{"formula": "high quartz (SiO2)", "case": "ε_biax = -0.8% in the (0001) plane", "xc": "non-SCC DFTB (tight binding)", "strain energy [meV per atom]": 0.720, "half-trace of the in-plane stress tensor (compression negative) [GPa]": -1.102}
{"formula": "SiGe3O8", "sg": "Immm", "case": "-2% biaxial strain in the (001) plane", "xc": "PET-OMat-S (machine-learned potential)", "strain energy [meV per atom]": 16.00, "half-trace of the in-plane stress tensor (compression negative) [GPa]": -14.33}
{"formula": "Ba3Si2", "sg": "P4_32_12, No. 96", "xc": "PBE+D3(BJ)", "ΘD (elastic) [K]": 198.8}
{"formula": "Li4GeCO6", "sg": "C2, No. 5", "xc": "r²SCAN+rVV10", "theoretical smallest direct gap [eV]": 5.149}
{"formula": "tetragonal TiPbO3", "xc": "GW (G0W0@PBE)", "theoretical E_gap [eV]": 3.48}
{"formula": "In5GaP6", "sg": "P3m1", "xc": "GFN1-xTB (tight binding)", "wavenumber of the lowest-lying optical phonon at the Brillouin zone centre (negative if imaginary) [1/cm]": 31.04}
{"formula": "CoMo2", "sg": "Fm-3m, No. 225", "case": "at 3 GPa", "xc": "LDA (VWN)", "density of electronic states g(E) within roughly 0.2 eV on either side of the Fermi level [states/eV per atom]": 1.226, "average band velocity magnitude at EF [10⁵ m/s]": 3.498}
{"formula": "LiBS2", "sg": "P3m1, No. 156", "xc": "GW (G0W0@PBE)", "theoretical smallest direct gap [eV]": 2.517}
{"formula": "CuMg2GeO4", "sg": "Cm, No. 8", "xc": "rev-vdW-DF2", "theoretical E_gap [eV]": 0.00}
{"formula": "ordered GeS0.25Se0.75", "sg": "Pmmm, No. 47", "xc": "SCAN", "formation energy from the elements [eV per atom]": -0.18}
{"formula": "clausthalite (PbSe)", "xc": "HSE03", "theoretical smallest direct gap [eV]": 0.701, "experiment": "smallest direct gap = 0.29 eV (rocksalt, 300 K, direct)"}
{"formula": "TaScSr2O6", "sg": "P4/mmm, No. 123", "xc": "r2SCAN meta-GGA", "theoretical E_gap [eV]": 1.72}
{"formula": "InCuAg", "sg": "P3m1, No. 156", "xc": "RPBE", "remark": "doubtful: it includes the strain energy of another functional's geometry", "formation energy from the elements [eV per atom]": 0.11}
{"formula": "ordered Mg0.25Cd0.75O", "sg": "P3m1, No. 156", "xc": "r2SCAN meta-GGA", "mass per unit volume [g/cc]": 5.758, "avg. NN distance rNN [Å]": 2.111, "a-axis length [Å]": 3.513, "cell length c [Å]": 11.48, "⟨d⟩ from the Cd site to its 4 NNs [Å]": 2.189}
{"formula": "2H-SiC", "sg": "P63mc", "case": "started as wurtzite", "xc": "HSE06@PBE", "theoretical E_gap [eV]": 3.20, "experiment": "band gap = 3.3 eV (2H)"}
{"formula": "trigonal Te", "case": "under uniaxial strain of -1.5% in the [1-100] direction", "xc": "PBE+D3(BJ)", "strain energy [meV per atom]": 0.741, "σ_uniaxial (tensile > 0) [GPa]": -0.487}
{"formula": "PdRhGdSi2", "sg": "P4/nmm, No. 129", "xc": "PBE+U", "a-axis length [Å]": 4.134, "cell length c [Å]": 10.05}
{"formula": "W3NbTe8", "sg": "P-6m2, No. 187", "xc": "rev-vdW-DF2", "remark": "doubtful", "density of electronic states g(E) within roughly 0.4 eV on either side of the Fermi level [states/eV per atom]": 0.279}
{"formula": "ZnSiO3", "sg": "Cm, No. 8", "xc": "DFT-LDA", "remark": "doubtful: it includes the strain energy of another functional's geometry", "formation energy from the elements [eV per atom]": -2.34, "experiment": "ZnSiO3 (phase not stated): formation enthalpy = -1260 kJ/mol (298 K)"}
{"formula": "NbPb2ScO6", "sg": "Pmm2, No. 25", "case": "under uniaxial strain of -0.8% in the [010] direction", "xc": "TPSS", "theoretical smallest direct gap [eV]": 2.429, "experiment": "unstrained NbPb2ScO6 (alloy, Pm-3m): band gap = 3.2 eV (optical absorption edge)"}
{"formula": "GaVO4", "sg": "Cmmm", "xc": "DFT (PBE)", "average electron effective mass [m0]": 0.72}
{"formula": "Cr2VTa4N7", "sg": "C2/m, No. 12", "xc": "HSE06 hybrid DFT", "largest local spin magnetic moment μ_spin [Bohr magnetons]": 2.367}
{"formula": "Bi2MnTe4", "case": "2D slab, in-plane strain: +0.8%, biaxial", "xc": "HSE06 hybrid DFT", "remark": "doubtful: the step to a band edge, which was taken from another method's bands, may not hold here", "ionization potential [eV]": 5.31}
{"formula": "In3Co4Au", "sg": "P-6m2, No. 187", "xc": "PET-OMat-S (machine-learned potential)", "formation energy from the elements [eV per atom]": 0.37}
{"formula": "Mo4STe7", "sg": "Cm", "case": "-1% biaxial strain in the (001) plane", "xc": "rev-vdW-DF2", "theoretical smallest direct gap [eV]": 0.797}
{"formula": "MgZn5O6", "sg": "P3m1", "case": "-0.8% biaxial strain in the (10-10) plane", "xc": "MACE-MPA-0+D3(BJ) (machine-learned potential)", "mean atomic volume [Å³ per atom]": 12.0}
{"formula": "SnSi4Ge5", "sg": "I-4m2", "xc": "GFN1-xTB (tight binding)", "theoretical smallest direct gap [eV]": 0.265}
{"formula": "NbTiCa2O6", "sg": "P4/mmm, No. 123", "xc": "MACE-MPA-0 (machine-learned potential)", "remark": "without LO-TO splitting", "ω_max(Γ) [1/cm]": 611}
{"formula": "Cu4In3AlO8", "sg": "C2/m", "case": "-0.75% biaxial strain in the (001) plane", "xc": "DFT (PBEsol)", "average electron effective mass [m0]": 0.52}
{"formula": "SnPTe3", "sg": "P2_1/c, No. 14", "xc": "DFT (PBE)", "mean atomic volume [Å³ per atom]": 32.4}
{"formula": "ordered Mg0.75Hg0.25O", "sg": "Cmmm, No. 65", "xc": "SCAN", "theoretical smallest direct gap [eV]": 1.577}
{"formula": "α-Fe", "xc": "DFT (PBEsol)", "a-axis length [Å]": 2.785, "mass per unit volume [g/cc]": 8.590, "avg. NN distance rNN [Å]": 2.412, "minimum first-shell coordination distance d_min of Fe [Å]": 2.412, "distance from iron to the furthest atom in its first coordination sphere [Å]": 2.412, "experiment": "a = 2.87 Å (approximate), density = 7870 kg/m³, or 7.87 g/cm³ (at STP)"}